Computed values

## SnCdPbS₃ (P3m1, No. 156), +1.5% isotropic strain within the (0001) plane
HISS results
V/N: 23.9 Å^3/atom

## wurtzite ZnTe (P63mc), +2.4% biaxial strain in the (0001) plane, other dimensions held
r2SCAN0 results
calculated Eg (direct): 3.014 eV
measured: ZnTe (P63mc): band gap 2.3 eV (nanostructure, micro-photoluminescence of single nanowires at room temperature)

## In2Ga3P3As2 (R3m)
LDA results
remark: doubtful: it includes the strain energy of another functional's geometry
enthalpy of formation: -0.27 eV atom⁻¹

## ordered InP₀.₄As₀.₆ (C2, No. 5)
SOGGA results
remark: doubtful: the gap is so narrow that the bands may be crossed or inverted
calculated band gap: 0.08 eV
measured: InP0.4As0.6 (alloy, F-43m): band gap 0.79 eV (film, 77 K, photoluminescence)

## Cu₃NiMg₂ (R3̄m, No. 166)
revTPSS results
remark: doubtful: it includes the strain energy of another functional's geometry
enthalpy of formation: -0.11 eV atom⁻¹

## MnAu4 (C2/m)
CHGNet 0.3.0 (machine-learned potential) results
remark: not the ground state
V/N: 17.4 Å^3/atom

## Al₉Sc₂Zr (P3̄m1, No. 164)
PET-OMAD-S (machine-learned potential) results
shear sound speed (polycrystalline): 4.199 km s⁻¹
Debye temperature from elastic constants: 539.0 K

## Mg₆Ni₃RhCo₂ (Immm, No. 71), +1% isotropic strain within the (001) plane
r2SCAN results
V/N: 13.9 Å^3/atom

## SiSH2 (Cm)
r2SCAN+rVV10 results
V/N: 17.7 Å^3/atom

## Al₂In₂Sc₃Zr (I4mm, No. 107)
HSE06 results
enthalpy of formation: -0.48 eV atom⁻¹

## AlAg₃ (Pmm2, No. 25), fixed Ag₃In cell
r2SCAN results
calculated band gap: 0.00 eV

## NaAlSe2S (Cm)
SG4 results
remark: doubtful: the gap is so narrow that the bands may be crossed or inverted
calculated Eg (direct): 0.353 eV